antiferroelectric potassium cyanide was studied in HSEsol, where its a-axis length equals 4.162 Å, its unit-cell edge length b equals 6.059 Å and its c lattice constant equals 5.251 Å. As measured, it has a = 4.187 Å (45 K, time-of-flight neutron powder diffraction, on the paper's own axes).
weissbergite (thallium antimony sulfide) was studied in DFT-PBEsol, where its static relative permittivity equals 45.8. When it is measured, the static permittivity is 11.891 (300 K).
Within revPBE, Th3P4-type La₃Se₄ is found to have a magnetic moment of 0.00 μB per atom.
rock-salt strontium telluride (space group Fm3̄m, cubic) was studied in rev-vdW-DF2, where its calculated minimum direct energy gap equals 2.41 eV. When it is measured, the smallest direct gap is 3.6 eV (optical spectroscopy).
Within r2SCAN+D4, LiSn₂As₂ (space group R3̄m, rhombohedral) is found to have an average volume per atom of 23.3 A^3/atom.
caesium sulfate (space group Pnma, orthorhombic) was studied in rVV10, where its calculated bandgap equals 5.07 eV.
Within vdW-DF3-opt2, A15 V3Sn (space group Pm-3n) is found to have a calculated bandgap of 0.00 eV. As measured, V3Sn (Pm-3n) has a band gap of 0 eV (a metal, no gap).
Within DFT-r2SCAN, AlTi4N3 (space group P63/mmc) is found to have an average volume per atom of 11.2 A^3/atom. Experiment gives it a volume of 11.33 Å³/atom (diffraction).
monoclinic bismuth iron molybdate was studied in r2SCAN0 (remark: in its own antiferromagnetic order), where its magnetic moment equals 0.00 μB per atom.
chromium germanium carbide MAX phase was studied in DFT-r2SCAN, where its m_spin(Cr) equals 1.94 Bohr magnetons.
Within DFT-HSE06, Th3N4 (space group R-3m) is found to have an a-axis length of 3.856 Å and a c lattice constant of 27.387 Å. When it is measured, a = 3.871, c = 27.385 Å (Al4C3 type, 298 K, X-ray powder diffraction).
cobalt gallate (space group Imma, orthorhombic) was studied in vdW-DF3-opt2, where its ΔEf equals -1.65 eV per atom.
Within DFT-HSE06, PbVO₂(SeO₃)F (space group Pbca, orthorhombic) (r2SCAN-optimized structure) is found to have a calculated bandgap of 4.07 eV. Experimentally, PbVO2(SeO3)F (orthorhombic) has a band gap of 2.69 eV.
Within r2SCAN+D3, L21 Ru₂VGe is found to have a magnetic moment of 0.25 μB per atom.
Within vdW-DF2, MgAl2O4 spinel (space group Fd-3m) is found to have a G_iso of 100 GPa, an isotropic Young's modulus of 252 GPa, an orientation-averaged Poisson's ratio of 0.258, a C11 of 251 GPa, a C12 of 134 GPa and a C13 of 134 GPa. Experiment gives it a shear modulus of 110 GPa (spinel, 298 K), a Young's modulus of 272 GPa (spinel, 293 K), a Poisson's ratio of 0.26 (spinel, polycrystal), a C11 of 292.2 GPa (spinel, single crystal) and a C12 of 155.4 GPa (spinel, single crystal, MHz ultrasonics).
Within DFT-r2SCAN, antifluorite Na2Se (space group Fm-3m) is found to have a cohesive energy of 2.83 eV per atom. When it is measured, the cohesive energy is 2.72 eV per atom (heats of formation).
FeB-type YPt was studied in PBE+D3, where its ΔEf equals -1.23 eV per atom. As measured, YPt (Pnma) has a formation enthalpy of -208 kJ/mol, or -1.078 eV/atom (powder, direct synthesis calorimetry at 1473 K).
nickel was studied in DFT-r2SCAN, where its magnetic moment equals 0.75 μB per atom. Measurements on it find a saturation moment per atom of 0.6 μB (bulk).
Within OFR2, uranium trisilicide (space group Pm3̄m, cubic) is found to have an average volume per atom of 15.9 A^3/atom. Measurements on it find a volume of 16.44 Å³/atom (diffraction).
cubic Laves phase NdPt₂ was studied in DFT (LDA), where its a-axis length equals 7.642 Å. In the lab, NdPt2 (Fd-3m) shows a = 7.694 Å (C15 Cu2Mg type).
wolframite InTaO4 (space group P2/c) was studied in DFT-HSE06, where its a-axis length equals 4.837 Å, its unit-cell edge length b equals 5.798 Å, its c lattice constant equals 5.163 Å and its beta equals 91.35 °. Measurements on it find a = 4.832 Å (powder XRD, on the paper's own axes).
Within r2SCAN+D3, NaIn(TeO3)2 (space group Pbca) is found to have an average volume per atom of 14.8 A^3/atom. Experimentally, it has a volume of 14.96 Å³/atom (298 K, diffraction).
dithallium telluride (space group C2/c, monoclinic) was studied in HSEsol, where its average volume per atom equals 32.5 A^3/atom. Experimentally, it has a volume of 32.68 Å³/atom (293 K, diffraction).
Within BLYP, K2Ce(PO4)2 (space group I41/amd) is found to have a ΔEf of -2.63 eV per atom.
Within revTPSS, α-bismuth(III) oxide (space group P2₁/c, monoclinic) is found to have an average volume per atom of 16.4 A^3/atom. Experimentally, it has a volume of 16.47 Å³/atom (diffraction).
Within r2SCANh, Sc₃CrO₆ (space group R3̄, rhombohedral) is found to have an average volume per atom of 11.3 A^3/atom.
B1 rubidium fluoride was studied in r2SCAN+rVV10, where its bulk elastic modulus equals 33 GPa. As measured, it has a bulk modulus of 26.2 GPa.
Within DFT (LDA), CaMg₂Bi₂ (space group P3̄m1, trigonal) is found to have an a-axis length of 4.678 Å and a c lattice constant of 7.487 Å. In the lab, CaMg2Bi2 (P-3m1) shows a = 4.724, c = 7.651 Å (173 K, diffraction).
Within optB86b-vdW, TaNi₃ (space group P2₁/m, monoclinic) is found to have a ΔEf of -0.38 eV per atom.
LiBa₄Ga₅Se₁₂ (space group P4̄2₁c, tetragonal) was studied in vdW-DF2, where its average volume per atom equals 30.8 A^3/atom. As measured, it has a volume of 27.35 Å³/atom (93 K, diffraction).
L12 FePd₃ was studied in DFT-r2SCAN, where its cohesive energy equals 4.40 eV per atom.
Mn₂ZnAs₂ (space group P3̄m1, trigonal) was studied in RPBE, where its calculated bandgap equals 0.00 eV.